r²SCAN predicts that cubic KBaPbNbO6 (space group F-43m, no. 216) has a calculated band gap of 1.9 eV.
HSE06@PBE predicts that Pb2ZrSnO6 (space group Pmm2) has a calculated band gap of 3.4 eV.
HSE06@PBE gives tetragonal ordered Ge0.25Si0.75 (space group P-4m2, no. 115) (biaxially strained by +1% in the (100) plane) a calculated band gap of 0.8 eV.
GGA-PBE gives tetragonal Ba2Zr2N3F3 (space group P4mm, no. 99) (biaxially strained by -0.5% in the (001) plane) a calculated band gap of 0.0 eV.
GGA-PBEsol predicts that tetragonal TiTaNbC3 (space group I4mm, no. 107) (biaxially strained by +1.6% in the (001) plane, cell otherwise fixed) has a calculated band gap of 0.0 eV.
LDA gives orthorhombic Cu2WS2Se2 (space group Fmm2, no. 42) (P = 2 GPa) a calculated band gap of 0.9 eV.
GFN1-xTB (tight binding) gives W2S3Se (space group P-6m2) (P-6m2 order with 15% unlike pairs) a calculated band gap of 1.4 eV.
Measurements on Mo (Im-3m) at ambient pressure find a band gap of 0 eV (a metal, no gap). GGA-PBE predicts that cubic Mo (space group Im-3m, no. 229) (P = 6 GPa) has a calculated band gap of 0.0 eV.
HSE06@PBE predicts that AlBN2 (space group P3m1) has a calculated band gap of 5.5 eV.
As measured, GaAl3O6 (alloy, R-3c) has a band gap of 7.88 eV (film, XPS energy-loss onset). HSE gives GaAl3O6 (space group R3) a calculated band gap of 6.4 eV.
HSE06@PBE predicts that orthorhombic Hf2N2O (space group Cmc21, no. 36) has a calculated band gap of 4.5 eV.
GGA-PBEsol gives Cd4HgSe2Te3 (space group Imm2) (-1% biaxial strain in the (100) plane) (remark: doubtful: the gap is so narrow that the bands may be crossed or inverted) a calculated band gap of 0.1 eV.
GLLB-SC gives cubic LiH (space group Fm-3m, no. 225) (biaxially strained by -1% in the (001) plane) a calculated band gap of 6.1 eV.
Experimentally, AgF2 (Pbca) has a band gap of 2.2 eV (alpha-AgF2, ceramic, spectroscopic ellipsometry). GGA-PBEsol predicts that orthorhombic AgF2 has a calculated band gap of 0.0 eV.
PBE0@PBE predicts that orthorhombic Al2AsPO8 (space group P222, no. 16) has a calculated band gap of 6.1 eV.
GGA-PBEsol predicts that monoclinic ordered In0.875Ga0.125P0.125Sb0.875 (space group Cm, no. 8) has a calculated band gap of 0.0 eV.
GGA-PBE predicts that rhombohedral NaYAsBr (space group R3m, no. 160) has a calculated band gap of 2.3 eV.
LDA gives a freestanding sheet of ordered VS1.5Se0.5 (constrained to the Mo2S3Se lattice) a calculated band gap of 0.0 eV.
PBE+D3(BJ) predicts that hexagonal K6HgTe4 (space group P63mc, no. 186) has a calculated band gap of 1.3 eV.
HSE06@PBE gives diopside (CaMgSi2O6) (biaxially strained by +2% in the (001) plane, cell otherwise fixed) a calculated band gap of 7.0 eV.
GGA-PBE predicts that rhombohedral CrNiCl6 (space group R3, no. 146) (remark: not the ground state; doubtful: the run may have ended in a false, metastable or unconverged electronic or spin state) has a calculated band gap of 0.0 eV.
HSE predicts that Si4Sb3Br3 (space group P21/m) (on the lattice of Ge4Sb3Br3) has a calculated band gap of 0.0 eV.
LDA predicts that trigonal Ge2As2Te5 (space group P-3m1, no. 164) (biaxially strained by -1% in the (0001) plane) has a calculated band gap of 0.3 eV.
PBE+D3(BJ) predicts that trigonal ordered Hf0.5Zr0.5S2 (space group P-3m1, no. 164) (constrained to the HfTiS4 lattice) has a calculated band gap of 0.3 eV.
As measured, unstrained Pt0.5Ni0.5 (alloy, disordered fcc, Fm-3m) has a band gap of 0 eV (a metal, no gap). GGA-PBE gives tetragonal NiPt (space group I41/amd, no. 141) (constrained to the NiCu lattice) a calculated band gap of 0.0 eV.
r²SCAN gives trigonal ordered HfS0.5Se0.75Te0.75 (space group P3m1, no. 156) a calculated band gap of 0.0 eV.
rVV10 gives rhombohedral GaAsP2Se6 (space group R3, no. 146) a calculated band gap of 0.5 eV.
r2SCAN+D3(BJ) predicts that RbTe2Se6 (space group R-3m) (at 1 GPa) has a calculated band gap of 0.0 eV.
HSE06@PBE gives trigonal Al3PAs2 (space group P3m1, no. 156) a calculated band gap of 2.0 eV.
As measured, YbTe (Fm-3m) has an optical gap of 1.8 eV (optical absorption). GGA-PBEsol gives rock-salt YbTe (remark: 4f levels left out) a calculated band gap of 1.2 eV.
GGA-PBEsol gives tetragonal TiTaRu2 (space group P4/mmm, no. 123) a calculated band gap of 0.0 eV.
In the lab, In0.5Al0.5N (alloy, wurtzite, P63mc) shows an optical gap of 2.56 eV (film, sputtered on sapphire, degenerate n-type 10^20-10^21 cm-3, Burstein-Moss shifted). BLYP gives trigonal ordered In0.5Al0.5N (space group P3m1, no. 156) a calculated band gap of 0.7 eV.